SevenNet-0 (machine-learned potential) predicts that trigonal LaBiLu₂O₆ [P3̄m1, #164] has a bulk elastic modulus of 136 GPa.
HSE06@PBE predicts that ZnO [P42/mnm] has a calculated minimum vertical band gap of 2.475 eV. When ZnO (P63mc) is measured, the band gap is 3.2 eV (bulk).
MACE-MPA-0 (machine-learned potential) gives IrCu4Al7 [Pmmm] a bulk elastic modulus of 110 GPa.
DFT (LDA) gives TiHfO4 [Cmmm] (+1.6% biaxial strain in the (001) plane, other dimensions held) a direction-averaged hole mass mh (harmonic mean) of 2.235 m_e, a ΔE vs. the undeformed cell of 8.308 meV per atom and an average in-plane stress (σxx + σyy)/2 (tensile > 0) of 7.702 GPa.
PET-OMat-S (machine-learned potential) predicts that orthorhombic TiTaNiAl₉ [Fmm2, #42] has a frequency of the lowest Γ-point optical mode (negative values denote imaginary frequencies) of -38.46 cm-1.
DFT (PBEsol) predicts that hexagonal Ti₅Ga₄ [P6₃/mcm, #193] (+2% axial strain in the [0001] direction) has a DOS near EF (about ±0.4 eV) of 1.061 states/eV per atom, a ΔE vs. the undeformed cell of 3.238 meV per atom and a uniaxial stress (tension positive) of 3.733 GPa.
PBE+D3(BJ) gives orthorhombic SnO [Cmc2₁, #36] a cell length a of 4.585 Å, a lattice constant b of 5.146 Å, a lattice parameter c of 11.87 Å, a ρ_calc of 6.388 g/cm³, an average nearest-neighbour interatomic distance of 2.168 Å and a shortest center-to-vertex distance in the O coordination polyhedron of 2.167 Å. As measured, it has a = 5, b = 5.72, c = 11.12 Å (diffraction, on the paper's own axes). As measured, SnO (tP4, P4/nmm) has a density of 6.45 g/cm³.
PBE+D3(BJ) gives trigonal ZrS₂ [P3̄m1, #164] a shear modulus (VRH average) of 27.74 GPa, a modulus of elasticity (Hill average) of 67.38 GPa, a second-order elastic constant C11 of 137.0 GPa, a second-order elastic constant C12 of 26.49 GPa and a second-order elastic constant C13 of 8.82 GPa.
DFT (PBEsol) gives monoclinic CoRu [P2₁/m, #11] (constrained to the CoFe lattice) (remark: doubtful: a control may not isolate what it is meant to, or may not be quite as described) a DOS near EF (about ±0.2 eV) of 1.038 states/eV per atom.
hybrid DFT (HSE06) predicts that tetragonal ZrHfSe₄ [P4̄m2, #115] (0.5 GPa) has a calculated minimum vertical band gap of 1.005 eV.
AM05 gives HfTi3S8 [I-42m] (remark: doubtful: the gap is so narrow that the bands may be inverted) a direction-averaged hole mass mh (harmonic mean) of 0.340 m_e.
PET-OMat-S+D3(BJ) (machine-learned potential) gives pyrargyrite Ag₃SbS₃ [R3c, #161] a V/N of 21.3 Å³/atom. When Ag3SbS3 (R3c) is measured, the volume is 21.94 Å³/atom (diffraction).
DFT (LDA) predicts that monoclinic WPt₂Te₆ [C2/m, #12] has a calculated E_gap of 0.00 eV.
DFT (LDA) predicts that rock-salt NbC has a DOS near EF (about ±0.2 eV) of 0.373 states/eV per atom and an average Fermi velocity of 8.000 10⁵ m/s.
r2SCAN+rVV10 predicts that trigonal Al₃P₂As [P3m1, #156] has a V/N of 21.1 Å³/atom.
DFT (PBE) gives SmMoFe11 [Imm2] a heat of formation of 0.01 eV atom⁻¹.
PET-OMat-S (machine-learned potential) predicts that rhombohedral ZrTi₄V₂N₇ [R3m, #160] (remark: without LO-TO splitting) has a highest phonon wavenumber at q = 0 (without LO–TO splitting) of 587 cm-1.
DFT (PBEsol) gives monoclinic Co₂GeSi [P2₁, #4] (+2.25% shear, axes [010] and [001]) a ΔE vs. the undeformed cell of 1.963 meV per atom and a shear stress of 2.506 GPa.
DFT (LDA) gives cubic SnSi₃C₄ [P4̄3m, #215] (-1.2% axial strain in the [111] direction) (remark: without LO-TO splitting) a highest phonon wavenumber at q = 0 (without LO–TO splitting) of 809 cm-1.
DFT (PBE) predicts that monoclinic Li₂GeS₃ [Cc, #9] (remark: doubtful) has a direction-averaged hole mass mh (harmonic mean) of 0.837 m_e.
DFT (LDA) predicts that Mo3NbSe8 [Pmm2] has a heat of formation of -0.77 eV atom⁻¹.
BLYP gives cubic Mn [Im3̄m, #229] (remark: not the ground state) a V/N of 11.4 Å³/atom. Measurements on Mn (I-43m) find a volume of 12.20 Å³/atom (diffraction).
DFT (PBE) gives monoclinic Si₂GeO₆ [C2, #5] (-1% axial strain in the [010] direction) a CBM effective mass of 0.55 m_e.
hybrid DFT (HSE06) predicts that rhombohedral AlCl₃ [R3̄c, #167] has a calculated minimum vertical band gap of 4.362 eV.